Computed values

At the DFT (PBE) level, the S<sub>As</sub> defect (site 2 of 2) in orthorhombic ordered InP<sub>0.25</sub>As<sub>0.75</sub> (Pmm2, #25) (+3.6% equibiaxial strain parallel to (001), S doping level 8.33%) shows a cell parameter a of 4.492 Å, a unit cell dimension b of 8.998 Å, a c of 5.896 Å, a mean dopant–neighbour distance over the 4 closest atoms of 2.738 Å and a volume change per atom of 0.284 %.
According to DFT (PBEsol), a two-dimensional structure of WMoSe<sub>3</sub>S has a cell parameter a of 3.237 Å, a unit cell dimension b of 5.600 Å, a mean nearest-neighbour distance of 2.454 Å, a thickness between the outermost atoms of 3.388 Å and a mean bond length at the S site for 3-fold coordination of 2.394 Å.
At the DFT (PBEsol) level, Cl substituting for O (next to 2 W) in WReO6 (P4/mmm) (16.7% Cl) shows a cell parameter a of 5.296 Å, a c of 4.697 Å, a mean dopant–neighbour distance over the 2 closest atoms of 2.348 Å and a volume change per atom of 21.25 %.
At the DFT (PBE) level, CdZnO2 (P3m1) shows a cell parameter a of 3.414 Å and a c of 17.17 Å.
According to DFT (PBEsol), monoclinic MoAs<sub>2</sub> (C2/m, #12) has a cell parameter a of 9.045 Å, a unit cell dimension b of 3.281 Å, a c of 7.681 Å, a density of 8.202 g/cm3, a mean nearest-neighbour distance of 2.535 Å and a lattice angle β of the conventional cell of 119.1 degrees. Experiment gives it a = 9.064, b = 3.295, c = 7.715 Å (on the paper's own axes).
At the DFT (PBEsol) level, orthorhombic ordered Ge<sub>0.5</sub>Si<sub>0.5</sub>O<sub>2</sub> (Cmmm, #65) shows a cell parameter a of 6.062 Å, a unit cell dimension b of 6.129 Å, a c of 2.785 Å, a density of 5.286 g/cm3, a mean nearest-neighbour distance of 1.809 Å and a mean bond length at the Ge site for 6-fold coordination of 1.881 Å.
According to DFT (PBE), orthorhombic SnO<sub>2</sub> (Cmmm, #65) (at a (110) biaxial strain of -2.4%) has a cell parameter a of 6.669 Å, a unit cell dimension b of 6.894 Å and a c of 3.165 Å.
At the DFT (PBE) level, rhombohedral CrMnTe<sub>2</sub> (R3m, #160) shows a cell parameter a of 4.422 Å, a c of 22.10 Å, a density of 4.821 g/cm3, a mean nearest-neighbour distance of 2.714 Å and a minimum distance between any two atoms of 2.703 Å.
According to r2SCAN meta-GGA, the Al<sub>Zn</sub> defect (site 2 of 2) in triclinic ordered Cd<sub>0.5</sub>Zn<sub>0.5</sub>Te (P1, #1) (1 of 8 replaced) has a cell parameter a of 4.454 Å, a unit cell dimension b of 7.779 Å, a c of 7.861 Å, a mean dopant–neighbour distance over the 4 closest atoms of 2.674 Å and a volume change per atom of 1.258 %.
According to r2SCAN meta-GGA, the In<sub>Si</sub> defect (site 1 of 2) in trigonal TaSiC<sub>2</sub> (P3m1, #156) (1 of 8 replaced) has a cell parameter a of 3.271 Å, a c of 10.88 Å, a mean dopant–neighbour distance over the 4 closest atoms of 2.178 Å and a volume change per atom of 2.778 %.
According to DFT (PBEsol), the Zn<sub>Tl</sub> defect in TlSe-type TlInSe<sub>2</sub> (12.5% Zn doping) has a cell parameter a of 8.008 Å, a c of 6.830 Å, a mean dopant–neighbour distance over the 10 closest atoms of 3.360 Å and a volume change per atom of 0.708 %.
At the DFT (PBEsol) level, the Si<sub>Ga</sub> defect (site 1 of 3) in trigonal ordered Ga<sub>0.375</sub>Al<sub>0.625</sub>N (P3m1, #156) (8.33% Si doping) shows a cell parameter a of 3.139 Å, a c of 20.26 Å, a mean dopant–neighbour distance over the 4 closest atoms of 1.782 Å and a volume change per atom of -0.023 %.
According to DFT (PBEsol), Nb substituting for Cr in Cr3Si (Pm-3n) (8.33% Nb) has a cell parameter a of 4.524 Å, a mean dopant–neighbour distance over the 14 closest atoms of 2.660 Å and a volume change per atom of 3.961 %.
According to r2SCAN meta-GGA, hexagonal Mg4AsBr3Cl2 (P-62m) has a cell parameter a of 7.495 Å and a c of 5.431 Å.
According to DFT (PBE), the S<sub>N</sub> defect in willemite-II Si<sub>3</sub>N<sub>4</sub> (I-43d, #220) (1 of 16 replaced) has a cell parameter a of 6.608 Å, a mean dopant–neighbour distance over the 3 closest atoms of 2.140 Å and a volume change per atom of 4.647 %.
According to r2SCAN meta-GGA, the Cd<sub>Al</sub> defect (6-fold site) in sillimanite (Al<sub>2</sub>SiO<sub>5</sub>) (1 of 8 replaced) has a cell parameter a of 7.835 Å, a unit cell dimension b of 5.867 Å, a c of 7.604 Å, a mean dopant–neighbour distance over the 6 closest atoms of 2.167 Å and a volume change per atom of 5.355 %.
According to PBE+D3(BJ), monoclinic ordered Hf<sub>0.75</sub>Ti<sub>0.25</sub>S<sub>2</sub> (P2/m, #10) has a cell parameter a of 8.375 Å, a unit cell dimension b of 3.556 Å, a c of 8.403 Å, a density of 5.588 g/cm3, a mean nearest-neighbour distance of 2.492 Å and a lattice angle β of the conventional cell of 94.23 degrees.
According to DFT (PBEsol), the Ta<sub>W</sub> defect in tetragonal WSi<sub>2</sub> (I4/mmm, #139) ((001)-oriented, in-plane biaxial strain of -0.5%, 1 of 9 sites doped) has a cell parameter a of 3.188 Å, a c of 7.874 Å, a mean dopant–neighbour distance over the 10 closest atoms of 2.619 Å and a volume change per atom of 0.525 %.
According to DFT (PBEsol), tetragonal WP (I4<sub>1</sub>md, #109) has a cell parameter a of 3.210 Å, a c of 11.11 Å, a density of 12.47 g/cm3, a mean nearest-neighbour distance of 2.447 Å and a minimum distance between any two atoms of 2.447 Å. When WP (MnP type, Pnma) is measured, the density is 12.06 g/cm³ (direct density measurement).
At the DFT (PBEsol) level, the Zn<sub>Fe</sub> defect in hexagonal BaFe<sub>2</sub>S<sub>4</sub> (P6<sub>3</sub>, #173) (1 of 8 replaced) (remark: doubtful) shows a cell parameter a of 5.982 Å, a c of 11.04 Å and a volume change per atom of 0.794 %.
At the DFT (PBE) level, cinnabar-type HgTe shows a cell parameter a of 4.740 Å, a c of 10.41 Å, a density of 8.075 g/cm3, a mean nearest-neighbour distance of 2.744 Å and a minimum distance between any two atoms of 2.744 Å. In experiments on HgTe (F-43m), the density is 8.079 g/cm³ (single crystal, 290 K).
According to r2SCAN meta-GGA, the Zn<sub>Ga</sub> defect in tetragonal KGaF<sub>4</sub> (I-4m2, #119) (1 of 5 replaced) has a cell parameter a of 7.411 Å, a c of 3.435 Å, a mean dopant–neighbour distance over the 4 closest atoms of 1.827 Å and a volume change per atom of 0.826 %.
At the DFT (PBE) level, the N<sub>O</sub> defect in delafossite LaCuO<sub>2</sub> (1 of 16 replaced) shows a cell parameter a of 3.869 Å, a c of 17.05 Å, a mean distance between the dopant and the closest atom of 1.757 Å and a volume change per atom of 0.272 %.
At the DFT (PBEsol) level, monoclinic ordered In0.5Ga0.5AlO3 (Cm) shows a cell parameter a of 12.32 Å, a unit cell dimension b of 3.069 Å, a c of 5.894 Å, a density of 5.123 g/cm3, a mean nearest-neighbour distance of 1.850 Å and a mean bond length at the In site for 6-fold coordination of 2.146 Å.
According to DFT (PBEsol), the Sr<sub>Y</sub> defect in CaCu5-type YNi<sub>5</sub> (1 of 6 replaced) has a cell parameter a of 4.833 Å, a c of 3.896 Å, a mean dopant–neighbour distance over the 18 closest atoms of 3.036 Å and a volume change per atom of 1.020 %.
According to DFT (PBEsol), the Ag<sub>Pt</sub> defect (next to 2 Au and 10 Pt) in orthorhombic Pt<sub>3</sub>Au (Cmmm, #65) (16.7% Ag doping) has a cell parameter a of 5.580 Å, a unit cell dimension b of 8.000 Å, a c of 2.797 Å, a mean dopant–neighbour distance over the 12 closest atoms of 2.805 Å and a volume change per atom of 0.958 %.
According to DFT (PBEsol), trigonal TiSi<sub>3</sub>O<sub>8</sub> (P3m1, #156) has a cell parameter a of 5.377 Å, a c of 8.968 Å, a density of 1.924 g/cm3, a mean nearest-neighbour distance of 1.628 Å and a mean bond length at the Si site for 4-fold coordination of 1.620 Å.
According to DFT (PBE), GeSi3C3Sn (P3m1) has a cell parameter a of 3.377 Å and a c of 11.55 Å.
At the DFT (PBE) level, HgZn3S4 (P3m1) (under +0.75% of biaxial strain in the (0001) plane (on the ordered crystal's own axes)) shows a cell parameter a of 3.958 Å and a c of 12.95 Å.
At the r2SCAN meta-GGA level, trigonal ZnGeN<sub>2</sub> (P3m1, #156) shows a cell parameter a of 3.175 Å and a c of 5.303 Å.
According to DFT (PBEsol), the Cu<sub>Zn</sub> defect in rock-salt ZnO (1 of 16 replaced) has a cell parameter a of 4.276 Å, a mean dopant–neighbour distance over the 6 closest atoms of 2.136 Å and a volume change per atom of 0.090 %.
According to DFT (PBEsol), C substituting for N (next to 3 Ge) in Ge3Si3N8 (P-6) (1 in 16) has a cell parameter a of 7.918 Å, a c of 2.998 Å, a mean dopant–neighbour distance over the 3 closest atoms of 1.899 Å and a volume change per atom of 1.116 %.